Crystal  Space group  Case  experiment  Functional  Volume [Å³ per atom]
BPO4  F-43m  -  BPO4 (P3121): volume 9.48 Å³/atom (diffraction)  WC  13.6
Y₄GaN₅  Immm  -  -  GGA-PBEsol  13.5
Sr2TeS  P4/mmm  -  -  vdW-DF3-opt1  31.6
Cd2Ge2As3P  C2  -  -  HISS  24.1
Ta₅W  P4/mmm  -  -  GAM  17.9
Ca4Zr3O10  I4/mmm  -  -  rigid-ion Morse (force field)  14.2
ordered Rb₀.₂₅K₀.₅Na₀.₂₅Br  P2/m  biaxially strained by +1.5% in the (001) plane  -  rev-vdW-DF2  35.9
CsCl-type RhAl  -  biaxially strained by -1% in the (111) plane  -  SCAN  12.8
Zr₂PdNiZn₂In₂  P-4m2  -  -  MACE-MPA-0 (machine-learned potential)  17.3
Cs₅AgO₂Te  P4/mmm  -  -  r2SCAN+D4  38.8
K₂TiF₄Cl₂  C2/m  -  -  HSE  20.3
CoCuAl₄  R-3m  -  -  revTPSS  15.2
CuGaAl  I4mm  -  -  GGA-PBEsol  14.4
CaIn₂S₄  Cccm  -  CaIn2S4 (Fd-3m): volume 22.33 Å³/atom (diffraction)  GGA-PBEsol  23.5
TaPd₅  Cmmm  biaxially strained by +1.6% in the (010) plane  -  HSE  15.3
In₇P₂AsSb₄  R3m  -  -  GGA-PBEsol  31.0
MoAs₂  P-6m2  -  MoAs2 (C2): volume 16.77 Å³/atom (diffraction)  BEEF-vdW  19.5
orthorhombic LaInO3  Pnma  -  volume 13.97 Å³/atom (295 K, diffraction)  r2SCAN0  13.8
SrSiO3  Pm-3m  at 5 GPa  SrSiO3 (C2/c) at ambient pressure: volume 14.87 Å³/atom (293 K, diffraction)  AFQMC  9.6
In4AlPSb4  R3m  -  -  r²SCAN  32.1
Hf2SSe2Te  P3m1  -0.75% uniaxial strain along [11-20]  -  HSE06+D3(BJ)  24.0
ordered Mg₀.₅Cd₀.₂₅Zn₀.₂₅Te₀.₂₅Se₀.₇₅  Pmm2  -  -  r²SCAN  27.6
Sc₂PbHfO₆  R3  -  -  HSE  13.0
BaSr₂Y₄O₉  R3  -  -  SevenNet-l3i5 (machine-learned potential)  16.9
Bi₂S₃  R-3c  +0.8% strain applied along the [0001] axis  unstrained Bi2S3 (Pnma): volume 25.36 Å³/atom (diffraction)  GGA-PBEsol  27.2
RbAg₂RhF₆  R-3  -  -  r²SCAN  16.5
BaLu₂S₄  Fd-3m  -  BaLu2S4 (Pnma): volume 24.44 Å³/atom (293 K, diffraction)  HSE  28.8
MoNi₂P₂  P-3m1  -  -  HSE  12.8
YMoGa  P4/nmm  -  -  r²SCAN  20.2
SrMg2As2  P-3m1  +4.5% uniaxial strain along [0001]  -  PET-OMAD-S (machine-learned potential)  25.3
BaNi₂P₂  I4/mmm  under 1.5 GPa  -  optPBE-vdW  18.4
RbSrCaO₆I  R3  under 5 GPa  -  GGA-PBEsol  14.9